HfZrS3Se (space group P3m1), +1% uniaxial strain along [0001]
functional: PBE+D3(BJ)
electron effective mass: 0.49 m_e

gamma-cuprous iodide, (111) in-plane biaxial strain of -0.75%
functional: LDA
electron effective mass: 0.13 m_e
expt.: unstrained CuI (F-43m): electron mass 0.3 m_e (quoted handbook value)

TiHfSr₂O₆ (space group P4/mmm, tetragonal), under 10 GPa
functional: PBEsol
remark: doubtful
electron effective mass: 0.62 m_e

cubic potassium tetrahydroborate (space group F4̄3m, cubic), +1% strain applied along the [110] axis
functional: WC
remark: doubtful
electron effective mass: 0.66 m_e

TiSiC2 (space group P3m1)
functional: PBEsol
electron effective mass: 0.89 m_e

AlGaIn₃P₅ (space group Cm, monoclinic)
functional: PBE
electron effective mass: 0.08 m_e

Al₂PAs (space group P4̄m2, tetragonal)
functional: PBEsol
electron effective mass: 0.29 m_e

BaSrTi₂O₆ (BST 50/50) (space group P4/mmm, tetragonal), -1.5% equibiaxial strain in (110), other strain components zero
functional: r2SCAN
electron effective mass: 0.61 m_e